When SnHgS$_{3}$ (space group R$\bar{3}$) is calculated with PET-OMat-S+D3(BJ) (machine-learned potential), the frequency of the lowest Γ-point optical mode (negative values denote imaginary frequencies) is 42.54 cm⁻¹.
When hexagonal close-packed titanium (+0.5% biaxial strain in the (0001) plane) is calculated with DFT-r2SCAN, the frequency of the lowest Γ-point optical mode (negative values denote imaginary frequencies) is 149.1 cm⁻¹.
We ran DFT-PBEsol on TlSr (space group Pm$\bar{3}$m) (+2.4% biaxial strain in the (001) plane, other dimensions held) and found that its frequency of the lowest Γ-point optical mode (negative values denote imaginary frequencies) is 83.54 cm⁻¹.
When a two-dimensional structure of arsenic(III) telluride (As$_{2}$Te$_{3}$) (-0.75% uniaxial strain along a shortest lattice vector) is calculated with PET-MAD-S 1.6+D3(BJ) (machine-learned potential), the frequency of the lowest Γ-point optical mode (negative values denote imaginary frequencies) is 23.12 cm⁻¹.
We ran PET-OMAD-S (machine-learned potential) on ZnGeN2 (space group R3m) (+1.6% biaxial strain in the (0001) plane, other dimensions held) and found that its frequency of the lowest Γ-point optical mode (negative values denote imaginary frequencies) is 120.7 cm⁻¹.
We ran PBE+D3(BJ) on tetradymite-type Sb$_{2}$SeTe$_{2}$ (+2% biaxial strain in the (0001) plane, other dimensions held) and found that its frequency of the lowest Γ-point optical mode (negative values denote imaginary frequencies) is 46.44 cm⁻¹.
When Nb$_{5}$W$_{3}$ (space group Cmm2) is calculated with PET-OMat-S (machine-learned potential), the frequency of the lowest Γ-point optical mode (negative values denote imaginary frequencies) is 30.15 cm⁻¹.
When Mo$_{2}$WN$_{3}$ (space group Cm) is calculated with PET-OMAD-S (machine-learned potential), the frequency of the lowest Γ-point optical mode (negative values denote imaginary frequencies) is 128.1 cm⁻¹.
When ZnBa$_{2}$N$_{2}$ (space group I4/mmm) (-3% biaxial strain in the (100) plane, other dimensions held) is calculated with MACE-MPA-0 (machine-learned potential), the frequency of the lowest Γ-point optical mode (negative values denote imaginary frequencies) is 74.17 cm⁻¹.
We ran DFT-PBEsol on Na$_{3}$AsSe$_{4}$ (space group I$\bar{4}$3m) (on the lattice of Na3PSe4) and found that its frequency of the lowest Γ-point optical mode (negative values denote imaginary frequencies) is 54.60 cm⁻¹.
We ran DFT-PBEsol on GaAlAsSb (space group Pmm2) and found that its frequency of the lowest Γ-point optical mode (negative values denote imaginary frequencies) is 63.53 cm⁻¹.
We ran DFT-PBE on Nb$_{2}$TaC$_{3}$ (space group P$\bar{6}$m2) and found that its frequency of the lowest Γ-point optical mode (negative values denote imaginary frequencies) is 79.41 cm⁻¹.
When Nb$_{2}$CdSe$_{6}$ (space group P4$_{2}$/mnm) is calculated with SevenNet-0 (machine-learned potential), the frequency of the lowest Γ-point optical mode (negative values denote imaginary frequencies) is -66.67 cm⁻¹.
We ran SevenNet-l3i5+D3(BJ) (machine-learned potential) on PbTiSr$_{2}$O$_{6}$ (space group I4/m) and found that its frequency of the lowest Γ-point optical mode (negative values denote imaginary frequencies) is -74.75 cm⁻¹.
We ran DFT-PBE on a sheet of NbTeSe and found that its frequency of the lowest Γ-point optical mode (negative values denote imaginary frequencies) is 102.4 cm⁻¹.
We ran SevenNet-l3i5 (machine-learned potential) on InGaZnO4 (space group R3m) (+2.4% biaxial strain in the (0001) plane) and found that its frequency of the lowest Γ-point optical mode (negative values denote imaginary frequencies) is 87.02 cm⁻¹.
When ZrPtGe (space group F-43m) is calculated with SCAN, the frequency of the lowest Γ-point optical mode (negative values denote imaginary frequencies) is 197.0 cm⁻¹.
We ran DFT-PBE on SnTiBa$_{2}$O$_{6}$ (space group P4/mmm) and found that its frequency of the lowest Γ-point optical mode (negative values denote imaginary frequencies) is -295.3 cm⁻¹, its one-third of the trace of the high-frequency dielectric tensor is 5.432, its mean long-wavelength refractive index is 2.331 and its signed birefringence (n$_{ε}$ − n$_{ω}$) is 0.040.
We ran PET-OMat-S (machine-learned potential) on Ba2HfO4 (space group I4/mmm) (-1% uniaxial strain along [001]) and found that its frequency of the lowest Γ-point optical mode (negative values denote imaginary frequencies) is 84.87 cm⁻¹.
When V$_{3}$HfC$_{4}$ (space group C2/m) is calculated with GFN1-xTB (tight binding), the frequency of the lowest Γ-point optical mode (negative values denote imaginary frequencies) is 140.8 cm⁻¹.
We ran MACE-MPA-0 (machine-learned potential) on NiPdGeSi (space group Pmc2$_{1}$) and found that its frequency of the lowest Γ-point optical mode (negative values denote imaginary frequencies) is 104.4 cm⁻¹.
When Cd$_{4}$S$_{3}$Se (space group Pm) is calculated with DFT-r2SCAN, the frequency of the lowest Γ-point optical mode (negative values denote imaginary frequencies) is 36.27 cm⁻¹, the one-third of the trace of the high-frequency dielectric tensor is 5.771 and the mean long-wavelength refractive index is 2.402. In the lab, CdSe0.25S0.75 (alloy, P63mc) shows a refractive index of 2.32 (film, transmission).
When Sc5Al3N8 (space group C2/m) is calculated with PET-OMat-S (machine-learned potential), the frequency of the lowest Γ-point optical mode (negative values denote imaginary frequencies) is 172.2 cm⁻¹.
We ran RPBE+D3 on In$_{2}$AsSb (space group P$\bar{4}$m2) and found that its frequency of the lowest Γ-point optical mode (negative values denote imaginary frequencies) is 40.91 cm⁻¹.
When HgCdSSe (space group R3m) is calculated with DFT-PBEsol, the frequency of the lowest Γ-point optical mode (negative values denote imaginary frequencies) is 28.57 cm⁻¹.
We ran GFN1-xTB (tight binding) on W$_{3}$TaS$_{8}$ (space group Pmm2) and found that its frequency of the lowest Γ-point optical mode (negative values denote imaginary frequencies) is 20.88 cm⁻¹.
We ran MACE-MPA-0 (machine-learned potential) on TiInO$_{3}$ (space group Pm$\bar{3}$m) and found that its frequency of the lowest Γ-point optical mode (negative values denote imaginary frequencies) is -141.3 cm⁻¹.
We ran DFT-PBE on magnesium aluminum oxide (MgAl$_{2}$O$_{4}$) (space group Imma) (+2.4% biaxial strain in the (010) plane) and found that its frequency of the lowest Γ-point optical mode (negative values denote imaginary frequencies) is 213.1 cm⁻¹.
We ran DFT (LDA) on Ga$_{2}$SeS (space group P$\bar{6}$m2) and found that its frequency of the lowest Γ-point optical mode (negative values denote imaginary frequencies) is 23.25 cm⁻¹.
When Pb3HfTi2O9 (space group P4mm) is calculated with MACE-MPA-0 (machine-learned potential), the frequency of the lowest Γ-point optical mode (negative values denote imaginary frequencies) is 13.89 cm⁻¹.
When Fe$_{8}$MoW$_{3}$ (space group P3m1) is calculated with EAM (force field), the frequency of the lowest Γ-point optical mode (negative values denote imaginary frequencies) is 91.06 cm⁻¹.
We ran DFT-PBEsol on rutile-type silicon dioxide (+2.25% shear strain between [110] and [001]) (remark: doubtful: differences from other cells or methods may come from unequal k-meshes, smearings or other settings) and found that its frequency of the lowest Γ-point optical mode (negative values denote imaginary frequencies) is 216.9 cm⁻¹.